Simulation summary

crystal	space group	system	functional	remark	highest phonon wavenumber at q = 0 (without LO–TO splitting) [cm-1]	lab value
tetragonal Lu-In compound Lu5In	P4/mmm, #123	on the lattice of Y5In	PBEsol	without LO-TO splitting	108	-
monoclinic AgAuCl4 (silver tetrachloroaurate)	C2/c, #15	+2% biaxial strain in the (001) plane, other dimensions held	r²SCAN+D3(BJ)	without LO-TO splitting	346	-
NaAgF2	P21/m	+1% uniaxial strain along [100]	r²SCAN	without LO-TO splitting	311	-
hexagonal SrTe (strontium telluride)	P6_3/mmc, #194	at 1.5 GPa	r²SCAN	without LO-TO splitting	171	-
PbCd2Te3	Pmn21	-	PBEsol	without LO-TO splitting	157	-
tetragonal Pb3BeN2O	P4/mmm, #123	-	r²SCAN	without LO-TO splitting	1180	-
rhombohedral RbZn4P2Bi	R-3m, #166	-	PET-MAD-S 1.6 (machine-learned potential)	without LO-TO splitting	318	-
trigonal MgSr2Sb2 (magnesium strontium antimonide)	P-3m1, #164	-	PBEsol	without LO-TO splitting	155	-
YNi2Si2	I4/mmm	+1% biaxial strain in the (110) plane	PET-OMAD-S (machine-learned potential)	without LO-TO splitting	380	-
NaZnAsO4	I-4	-	r²SCAN	without LO-TO splitting	839	-
orthorhombic BFCl2	Cmcm, #63	at 6 GPa	PET-OMat-S+D3(BJ) (machine-learned potential)	without LO-TO splitting	1224	-
tetragonal Ir-Pt-Al compound IrPtAl2	P4/mmm, #123	-	optB88-vdW	without LO-TO splitting	313	-
orthorhombic Ta2W3C5 (tantalum tungsten carbide)	Amm2, #38	-	MACE-MPA-0 (machine-learned potential)	without LO-TO splitting	620	-
rhombohedral RbNaPtH2 (rubidium sodium platinum hydride)	R3m, #160	-	PBEsol	without LO-TO splitting	2053	-
tetragonal Co-Zn compound Co4Zn	I4/m, #87	at 12 GPa	PBEsol	without LO-TO splitting	302	-
CrB-type NbB	Cmcm	-0.8% biaxial strain in the (001) plane	PBEsol	without LO-TO splitting	605	-
orthorhombic Ag2ZnO2 (silver zinc oxide)	Ibam, #72	-	SevenNet-0 (machine-learned potential)	without LO-TO splitting	588	-
orthorhombic V-Ru compound VRu5	Cmmm, #65	on the lattice of VNi5	PBEsol	without LO-TO splitting	395	-
rhombohedral SrCaS2 (strontium calcium sulfide)	R-3m, #166	-	r²SCAN	without LO-TO splitting	260	-
orthorhombic NbZrTa2Si2 (niobium zirconium tantalum silicide)	Fmm2, #42	-	PET-MAD-S 1.6 (machine-learned potential)	without LO-TO splitting	386	-
tetragonal Hf-Ta-In compound HfTaIn4	P4/mmm, #123	-	r²SCAN	without LO-TO splitting	168	-
BeTe	F-43m	-	PET-OMat-S (machine-learned potential)	without LO-TO splitting	458	BeTe (F-43m): highest zone-centre phonon = 461 cm⁻¹ (film, Raman scattering)
tetragonal ScZr4TaSi4 (scandium zirconium tantalum silicide)	P4/m, #83	-	PBEsol	without LO-TO splitting	419	-
Mg2Pb3S5	R-3m	+2% uniaxial strain along [1-100]	PBEsol	without LO-TO splitting	313	-
monoclinic TaNiSi (tantalum nickel silicide)	C2/m, #12	-	SevenNet-0 (machine-learned potential)	without LO-TO splitting	425	-
gamma-nickel orthosilicate	-	+0.8% biaxial strain in the (110) plane	HSE06	without LO-TO splitting	837	unstrained Ni2SiO4 (spinel, Fd-3m): highest zone-centre phonon = 849 cm⁻¹ (Raman)
cubic Tl4SbBi3	P-43m, #215	-	PBEsol	without LO-TO splitting	130	-
tetragonal Ti-Au compound TiAu4	I4/mmm, #139	-	HSE06	doubtful: it relaxed to a cell whose proportions differ from the given one's by over 8%; without LO-TO splitting	232	-
cubic LiHfIrGe (lithium hafnium iridium germanide)	F-43m, #216	-	PET-MAD-S 1.6+D3(BJ) (machine-learned potential)	without LO-TO splitting	370	-
orthorhombic CaAg4P2 (calcium silver phosphide)	Cmmm, #65	+0.8% biaxial strain in the (001) plane	r²SCAN	without LO-TO splitting	390	-
Na2Te	P4/nmm	-	PBEsol	without LO-TO splitting	208	-
trigonal Te (tellurium)	P3_121, #152	+4.5% shear strain between [0001] and [1-100]	PET-OMat-S (machine-learned potential)	without LO-TO splitting	136	unstrained Te (P3121): highest zone-centre phonon = 141.2 cm⁻¹ (powder, Raman)